First-principles data

With rev-vdW-DF2, we obtain for a sheet of SnPtS4 (space group P2/m) (1 layer) a cleavage energy of 0.4 J/m2. Calculations on P substituting for S (next to 3 Ta) in TaWS2Se2 (space group P3m1) (1 in 8) with DFT-LDA yield a density of states within about 0.4 eV of the Fermi level of 0.365 states/eV per atom. With GGA-PBEsol, we obtain for HgMgTe2 (space group R3m) a volume of 34 Å³/atom. With rev-vdW-DF2, we obtain for an isolated sheet of Sn2ZrHfS8 (space group Pm) (1 layer) (remark: doubtful: it includes the strain energy of another functional's geometry) a formation energy of -1.0 eV/atom. With GGA-PBEsol, we obtain for the neutral point defect V(O) in siderite (ferrous carbonate) (space group R-3c) (30-atom cell) (remark: doubtful) a density of states within about 0.4 eV of the Fermi level of 0.475 states/eV per atom and a spin polarisation near the Fermi level of -99.60 %. Calculations on ThFeB4 (space group Cmmm) with r2SCAN meta-GGA yield a density of 8.575 g/cm³, a mean distance to the nearest neighbour of 2.009 Å, a lattice constant a of 7.394 Å, a lattice constant b of 9.516 Å, a lattice constant c of 3.646 Å and a mean distance from Fe to its 11 nearest neighbours of 2.369 Å. Calculations on the point defect Fe(Ga) (site 3 of 5) in Ga5PAs4 (space group R3m) (1 in 15) with GGA-PBE (remark: doubtful: the moment doesn't fit the electron count, so bands are partly filled on this k-mesh) yield a net spin moment of the cell of 3.938 μB and a largest spin moment on one atom of 2.894 μB. Calculations on L21 SnFe2Ti (110) (8.4 Å film) with GGA-PBE (remark: doubtful) yield a density of states within about 0.2 eV of the Fermi level of 1.103 states/eV per atom. With BLYP, we obtain for zirconium silicon sulfide (space group P4/nmm) a computed band gap of 0.0 eV. In the lab, ZrSiS (P4/nmm) shows a band gap of 0 eV (tetragonal layered, metallic, no gap). Calculations on an isolated sheet of 1T-Nb2CS2 (2 layers) with PBE+D3(BJ) yield a cleavage energy of 0.6 J/m2. Calculations on a neutral Sb vacancy in GaAlPSb (space group Pmm2) (32-atom cell) with GGA-PBE yield a computed widest gap near the Fermi level of 0.251 eV and a computed gap between filled and empty levels of 0.000 eV. Calculations on Pb substituting for Li in LiB4Ge (space group Pmmm) (1 in 4) with MS2 (remark: doubtful: it includes the strain energy of another functional's geometry) yield a substitution energy of 2.1 eV. Calculations on Hf2SrBaO6 (space group P4/mmm) with GGA-PBEsol yield a volume of 14 Å³/atom. With PBE+D3(BJ), we obtain for wurtzite cadmium selenide (10-10) (space group P6_3mc) (14.9 Å film) an electron affinity of 4.6 eV. Measurements on CdSe (hexagonal, P63mc) find an electron affinity of 4.95 eV. With WC, we obtain for the (100) surface of In2AlAs2Sb (space group Imm2) (6.4 Å film) an ionization energy of 4.8 eV. With B3LYP, we obtain for the neutral point defect V(Br) in PdKCsBr4 (space group Pmmm) (28-atom cell) (remark: doubtful) a computed widest gap near the Fermi level of 1.969 eV. Calculations on CoRuSi2 (100) (space group P2_1) (4.6 Å film) with GGA-PBEsol yield a surface energy of 2.8 J/m2. With GGA-PBE, we obtain for InCsF3 (space group Fm-3m) (remark: doubtful: it includes the strain energy of another functional's geometry) a formation energy of -2.5 eV/atom. With PBE+D4, we obtain for the neutral point defect V(Te) in Cd2SeTe (space group P3m1) (36-atom cell, from the pure elements) (remark: doubtful: it includes the strain energy of another functional's geometry) a formation energy of 2.4 eV. With r2SCAN meta-GGA, we obtain for Al2GaIn3N6 (space group Cm) a mean distance from Al to its 4 nearest neighbours of 1.916 Å. With GGA-PBE, we obtain for HfZr3CN3 (space group Amm2) a density of states within about 0.4 eV of the Fermi level of 0.288 states/eV per atom and an energy of mixing from Hf4CN3 and Zr4CN3 in the Cmmm structure of -4.100 meV/atom. Calculations on ZnHgSeTe (space group P3m1) with PET-OMAD-S (machine-learned potential) yield an elastic constant C44 of 14.98 GPa, a Poisson's ratio (Hill average) of 0.338, a longitudinal speed of sound in a polycrystal of 3.236 km/s, a transverse speed of sound in a polycrystal of 1.600 km/s and an elastic Debye temperature of 175.5 K. Calculations on the neutral point defect V(C) (site 2 of 6) in NbSi5C6 (space group P3m1) (48-atom cell, from the pure elements) with SevenNet-0 (machine-learned potential) yield a formation energy of 2.7 eV. With GGA-PBE, we obtain for Ti2PbSrO6 (space group Fm-3m) a shear modulus (Hill average) of 98.77 GPa, a Young's modulus (Hill average) of 248.5 GPa, a highest zone-centre vibration of the computed cell of 781.2 cm⁻¹, a Poisson's ratio (Hill average) of 0.258, a longitudinal speed of sound in a polycrystal of 6.809 km/s and a transverse speed of sound in a polycrystal of 3.890 km/s. With GFN1-xTB (tight binding), we obtain for Ti2CuS4 (space group I4_1/amd) a density of states within about 0.4 eV of the Fermi level of 1.012 states/eV per atom. Calculations on the neutral point defect V(O) in MnTiSr2O6 (space group Fm-3m) (40-atom cell) with GGA-PBEsol (remark: not the ground state) yield a mean outward shift of the defect site's first shell of neighbours of 0.049 Å and a largest shift of a host atom of 0.130 Å. With PET-OMat-S (machine-learned potential), we obtain for the point defect Zr(Hf) in tetragonal hafnia (1 in 8) a substitution energy of 0.3 eV. Calculations on Sn3CuO4 (space group I4mm) with rev-vdW-DF2 yield a volume of 17 Å³/atom. Calculations on a sheet of Mo4Se7S (space group R3m) (1 layer) with LAK (remark: doubtful) yield an electron affinity of 3.9 eV. With HSE03, we obtain for the neutral point defect V(O) (site 4 of 8) in NiFeBa4O8 (space group Pc) (28-atom cell) a net spin moment of the cell of 14 μB and a largest spin moment on one atom of 2.958 μB. Calculations on Cu3Co4 (space group P3m1) with optB86b-vdW (remark: doubtful: it includes the strain energy of another functional's geometry) yield a formation energy of 0.1 eV/atom. With HSEsol, we obtain for PtK2S2 (space group C2/m) a computed widest gap near the Fermi level of 2.452 eV and a computed gap between filled and empty levels of 2.452 eV.